First-principles data

GaIrNi (#12)
functional: DFT-r2SCAN
net magnetization: 0.2 μ_B/atom

lanthanum chromate(V) (LaCrO4) (#14)
functional: r2SCAN+rVV10
compression modulus: 112 GPa

ordered AlSb0.125As0.875 (#216)
functional: r2SCAN+rVV10
V/N: 23 Å³ per atom

L21 GaNi2Zr
functional: DFT-r2SCAN
net magnetization: 0.0 μ_B/atom

Ge2MnNi3 (#194)
functional: r2SCAN, harmonic
lowest zone-center optical phonon frequency from r2SCAN (imaginary modes shown as negative): 64 cm^-1
maximum Γ-point phonon frequency ω_max (r²SCAN, no non-analytic term correction): 275 cm^-1
lowest r2SCAN vibrational frequency among modes that double the unit cell (negative for an imaginary mode): 36 cm^-1
largest imaginary phonon frequency (r2SCAN, given as negative, 0 if none): 0 cm^-1
r²SCAN maximum phonon frequency ω_max: 292 cm^-1
r²SCAN mean phonon frequency: 172 cm^-1

Ba3Zr2O7 (I4/mmm)
functional: the study of doping limits (r2SCAN, against HSE06's band edges)
n-type pinning energy below the CBM: -0.41 eV
p-type doping limit above the VBM: 1.00 eV

orthorhombic FeLuO3 (#62)
functional: r2SCAN+U
G: 92 GPa
Young's modulus E: 238 GPa

pyrochlore cadmium niobate, V_O^0 defect, O-rich regime
functional: DFT-r2SCAN
ΔEf: 4.0 eV

Cr (Pm-3n)
functional: OFR2
theoretical E_gap: 0.0 eV
expt.: Cr (Im-3m): band gap = 0 eV (a metal, no gap)

CaCu2Mg2 (#65)
functional: DFT-r2SCAN
calculated density: 3.58 g/cm³
E_hull (compound itself excluded from the hull): 41 meV atom⁻¹
cohesive energy of the solid: 2.75 eV per atom
DOS(EF): 0.43 per eV per atom

B2CaKPt6 (10-12) (#191)
functional: r2SCAN+rVV10
work function: 3.1 eV

Ca5Zr3F22 (P21212), (011) surface
functional: DFT-r2SCAN
γ_surf: 0.6 J/m2

Rb3NbTe2Se2 (Fmm2)
functional: r2SCAN+rVV10
V/N: 39 Å³ per atom

IrO6Pb2 (#60), V_O^0 defect, O-rich regime
functional: DFT-r2SCAN
ΔEf: 1.1 eV

Ag2HfTe3 (#12)
functional: r2SCAN+rVV10
V/N: 28 Å³ per atom

Cr5W4 (#139)
functional: DFT-r2SCAN
calculated density: 13.02 g/cm³
E_hull (compound itself excluded from the hull): 160 meV atom⁻¹
cohesive energy of the solid: 5.32 eV per atom
DOS(EF): 0.27 per eV per atom

aluminium monosulfide (AlS) (#160)
functional: DD-r2SCANH
Eg^dir − Eg (DD-r2SCANH): 1.09 eV

AlCdSSb (#160), cadmium-site vanadium
functional: the study of a defect in HSE06 (with r2SCAN+rVV10's lattice and size correction)
EC − ED (HSE06): 0.98 eV
HSE06-calculated depth ΔE of the deepest defect level from the closer of Ec and Ev: 0.11 eV

dicalcium lead tetraoxide (Ca2PbO4) (#55)
functional: a calculation of effective masses (r2SCAN on HSE06's structure, without spin-orbit coupling)
conduction-band density of states effective mass: 0.40 m₀
density of states effective mass of holes mdh: 2.74 m₀
avg. mh*: 2.36 m₀
minimum interband spacing to the next-higher band over near-edge electron states: 1.10 eV
m*e along the lightest axis: 0.35 m₀
heaviest principal electron mass: 0.46 m₀

Sr8RhPa3F44 (P1)
functional: DFT-r2SCAN
calculated density: 4.32 g/cm³
E_hull (compound itself excluded from the hull): 51 meV atom⁻¹
cohesive energy of the solid: 4.65 eV per atom

Ga2Se2Te (#109)
functional: DFT-HSE06
theoretical min. direct gap: 2.66 eV
theoretical energy gap including spin-orbit interaction: 2.33 eV

Ho4BiS2 (Cmcm)
functional: DFT-r2SCAN
remark: 4f moments left out
net magnetization: 0.0 μ_B/atom

Al2O7Si2 (#15), H_i defect
functional: derived from the study of a defect (r2SCAN, against HSE06's band edges), and from the study of self-trapping (r2SCAN, with the carrier's self-interaction removed)
energy cost of replacing a hole with a proton: -1.28 eV

Ga3Sr2 (010) (#63)
functional: RPBE
remark: on (010), next to Sr
dissociative adsorption barrier of gas-phase H2 (RPBE): 0.457 eV
RPBE transition-state energy for H2 dissociation: 0.46 eV

CaO8ThV2 (#119)
functional: r2SCAN+U
formation enthalpy: -3.2 eV per atom

YAg8Al7Te16 (I-4)
functional: HSEsol
calculated density: 5.42 g/cm³
E_hull (compound itself excluded from the hull): 36 meV atom⁻¹

ordered InAs0.25P0.75 (#121)
functional: DFT-HSE06
theoretical min. direct gap: 1.10 eV
theoretical energy gap including spin-orbit interaction: 1.04 eV
calculated density: 4.94 g/cm³
E_hull (compound itself excluded from the hull): 4 meV atom⁻¹

Ga3Mn2 (#139)
functional: DFT-r2SCAN
V/N: 15 Å³ per atom

CFe2GaY (#63)
functional: DFT-r2SCAN
calculated density: 6.56 g/cm³
E_hull (compound itself excluded from the hull): 54 meV atom⁻¹
cohesive energy of the solid: 5.08 eV per atom
DOS(EF): 0.42 per eV per atom

MgRhSb (F-43m)
functional: DFT-r2SCAN
V/N: 20 Å³ per atom

B2LiMnO5 (#14), V_O^0 defect, O-rich regime
functional: r2SCAN+U
ΔEf: 3.3 eV

CdLi2O4Ti (#121), V_O^0 defect
functional: DFT-r2SCAN
total magnetic moment change ΔM upon vacancy formation: 0.00 μ_B